Simulation summary

Formula & Space group & System & Theory & Remark & Result & expt. \\
\hline
ordered GaP$_{0.25}$As$_{0.5}$Sb$_{0.25}$ & Amm2, no. 38 & +2% uniaxial strain along [010] & PBE & - & energy relative to the unstrained cell 2.787 meV/atom; uniaxial stress, positive in tension 1.879 GPa & - \\
PtPd$_{5}$Si$_{3}$ & Amm2, no. 38 & - & PBE & - & lattice constant a 3.575 Å; lattice constant b 11.21 Å; lattice constant c 6.527 Å; density 10.31 g/cm³; mean distance to the nearest neighbour 2.470 Å; shortest distance from Pt to its first shell of neighbours 2.406 Å & - \\
ordered K$_{0.5}$Li$_{0.5}$TaO$_{3}$ & Pmm2, no. 25 & - & PBEsol & - & mean electron mass 0.47 electron masses & - \\
AlB3N4 & Imm2 & - & GFN1-xTB (tight binding) & doubtful: it relaxed to a cell whose proportions differ from the given one's by over 8% & computed band gap 0.65 eV & - \\
Al4TeSeS2 & P3m1 & at 6 GPa & GW (G0W0 from PBE) & - & computed smallest direct gap 2.277 eV & - \\
TaV3C4 & Pm-3m & - & PBEsol & - & energy of formation -0.52 eV per atom & - \\
La$_{2}$TiVO$_{6}$ & P4/mmm, no. 123 & - & MACE-MPA-0 (machine-learned potential) & - & volume 12.4 Å³ per atom & - \\
rosiaite-type PbSb$_{2}$O$_{6}$ & - & +0.5% biaxial strain in the (11-20) plane & PET-MAD-S 1.6 (machine-learned potential) & - & volume 14.9 Å³ per atom & unstrained PbSb2O6 (P-31m): volume 14.49 Å³/atom (diffraction) \\